Calculated properties

CaSnAs2 (I-42d)
functional: PBEsol
remark: doubtful
orientationally averaged electronic relative permittivity ε_r,∞: 11.90
static refractive index n(0) averaged over directions: 3.449

NbPdCu4 (F-43m)
functional: HSE06
formation energy from the elements: -0.06 eV/atom

NaTlCdS2 (C2/m)
functional: PBEsol
formation energy from the elements: -0.67 eV/atom

rhombohedral Ba3MgO4 (R-3c, #167)
functional: rigid-ion Morse (force field)
bulk modulus K: 59 GPa

tetragonal TaAsO5 (P4/nmm, #129), uniaxial strain ε = -2.4% along [110]
functional: optPBE-vdW
energy difference ΔE with respect to the unstrained lattice: 3.536 meV/atom
stress along the uniaxial loading direction (positive for tension): -3.375 GPa

monoclinic In3Al2GaP5Bi (Cm, #8)
functional: MS-PBEl
remark: doubtful: it includes the strain energy of another functional's geometry
formation energy referenced to the Cm phases of In3Al3P5Bi and In3Ga3P5Bi: 1.631 meV/atom

trigonal SrCaPt2Ga2 (P-3m1, #164)
functional: SOGGA
average volume per atom: 21.4 Å^3/atom

L12 CrNi3
functional: WC
net magnetic moment μ: 0.55 Bohr magnetons per atom

tetragonal AuPdSn (P4/nmm, #129)
functional: r2SCAN
electrical resistivity at 300 K: 13.4 uOhm cm

trigonal Ni2AuSn2 (P3m1, #156), at 3 GPa
functional: revTPSS
density of states within about 0.2 eV of the Fermi energy: 0.397 states/eV per atom

cubic HfPdAgAl (F-43m, #216)
functional: rMS-RPBEl
average volume per atom: 16.9 Å^3/atom

monoclinic Pb2Sn2S3Te (Cm, #8)
functional: PBEsol
remark: doubtful: the gap is so narrow that the bands may be crossed or inverted
calculated band-gap energy: 0.02 eV

monoclinic gallium monochloride (C2/m, #12), under +1.2% shear between [100] and [010]
functional: B3LYP
calculated E_g^dir: 1.712 eV

Ga (Cmcm), at 12 GPa
functional: r2SCAN
average volume per atom: 15.7 Å^3/atom
measured: Ga (Cmcm) at ambient pressure: volume = 18.68 Å³/atom (257 K, diffraction)

GeSe2O6 (P21/c), -0.5% biaxial strain in the (100) plane
functional: PBEsol0
calculated band-gap energy: 6.54 eV
measured: unstrained GeSe2O6 (P21/c): band gap = 5.27 eV (powder, optical diffuse reflectance)

cubic TiW (Fd-3m, #227), fixed VW cell
functional: HSE06
density of states within about 0.2 eV of the Fermi energy: 1.012 states/eV per atom
Fermi velocity averaged over the Fermi surface: 5.705 10⁵ m/s

trigonal SrZrCu2Zn2 (P-3m1, #164), fixed SrZrPt2Zn2 cell
functional: r2SCAN
density of states within about 0.2 eV of the Fermi energy: 0.671 states/eV per atom
free-carrier plasma energy averaged over all directions: 4.241 eV
free-carrier plasma energy in the ab plane: 5.026 eV
bulk resistivity × MFP, directional mean: 13.58 10⁻¹⁶ Ω m²
basal-plane ρλ: 9.903 10⁻¹⁶ Ω m²

rhombohedral Ba2BiNbO6 (R-3, #148), (0001)-plane biaxial strain: +1%
functional: r2SCAN+D3(BJ)-ATM
average volume per atom: 15.8 Å^3/atom

Hg2Tl4Cl3F (C222)
functional: r2SCAN
average volume per atom: 33.0 Å^3/atom

orthorhombic Ca2CdAs2 (Cmc2_1, #36)
functional: r2SCAN+D3(BJ)
calculated band-gap energy: 1.36 eV
measured: band gap = 1.0 eV (UV/vis absorption)

tetragonal ScAlSn (I4/mmm, #139)
functional: PBEsol
density of states within about 0.2 eV of the Fermi energy: 0.468 states/eV per atom
elastic modulus C11: 130.3 GPa
elastic modulus C12: 66.59 GPa
elastic modulus C13: 34.83 GPa
elastic modulus C33: 166.5 GPa
elastic modulus C44: -3.48 GPa

monoclinic NaAgTl2S2Se2 (C2, #5)
functional: HSE06
hole effective mass (harmonic mean over directions): 0.376 m₀

rhombohedral VFe4AlGe2 (R-3m, #166)
functional: PBEsol
lowest zone-center optical phonon frequency (negative if imaginary): 164.6 cm-1

TiNbMoCu (F-43m)
functional: RPA@PBEsol
remark: doubtful: it includes the strain energy of another functional's geometry
formation energy from the elements: 0.01 eV/atom

tetragonal VIr (I4_1/amd, #141)
functional: PBEsol
ρ_ab (phonon-limited, 300 K): 27.67 uOhm cm
ρ_ph(300 K) along c: 24.74 uOhm cm
electron-phonon coupling constant λ: 0.548
electron MFP at 300 K: 3.427 nm

trigonal LaYCu2S4 (P-3m1, #164)
functional: r2SCAN
average volume per atom: 27.5 Å^3/atom

A15 V3Au, (001)-plane biaxial strain: -1.2%
functional: PBEsol
energy difference ΔE with respect to the unstrained lattice: 5.126 meV/atom
average in-plane stress (σ_xx + σ_yy)/2 (tensile > 0): -5.328 GPa

monoclinic YLu2F3Br6 (C2/m, #12)
functional: r2SCAN+D3(BJ)
average volume per atom: 27.7 Å^3/atom

monoclinic TiPt2Se5Te (Cm, #8)
functional: optB88-vdW
formation energy from the elements: -0.55 eV/atom

rhombohedral B5N2P2As (R3m, #160)
functional: PET-OMat-S (machine-learned potential)
G_Hill: 134.3 GPa
polycrystalline Young's modulus (Hill): 323.1 GPa
elastic modulus C11: 316.5 GPa
elastic modulus C12: 112.7 GPa
elastic modulus C13: 71.68 GPa
elastic modulus C33: 506.7 GPa

tetragonal SnGeS4 (I-4, #82), (100)-plane biaxial strain: +4.5%
functional: PET-OMAD-S (machine-learned potential)
remark: without LO-TO splitting
maximum zone-center phonon frequency (no LO-TO splitting): 375 cm-1

trigonal TaV2SiC4 (P3m1, #156), at 4.5 GPa
functional: r2SCAN
lowest zone-center optical phonon frequency (negative if imaginary): 87.73 cm-1